alphaII-vanadyl phosphate by r2SCAN+U => V/N 11.4 Å³/atom [experiment: VO(PO4) (Pnma): volume = 11.87 Å³/atom (diffraction)]
La3ThSi8 [P6/mmm] by Eliashberg theory (on r2SCAN's linear response, with PBEsol's spin-orbit correction) => electronic heat capacity coefficient calculated with r2SCAN, after any correction for spin-orbit interaction 37.88 mJ/(mol K²), r2SCAN superconducting critical temperature from the anisotropic Eliashberg equations with any spin–orbit coupling (SOC) correction applied 12.2 K, λ_ep 1.05, superconducting transition temperature from isotropic Eliashberg theory 12.4 K, spread of the SC gap Δ(k) over the FS (r2SCAN, incl. any SOC correction) 26 %, defect-free London length λ_L calculated with r2SCAN, including the spin-orbit correction if any 58 nm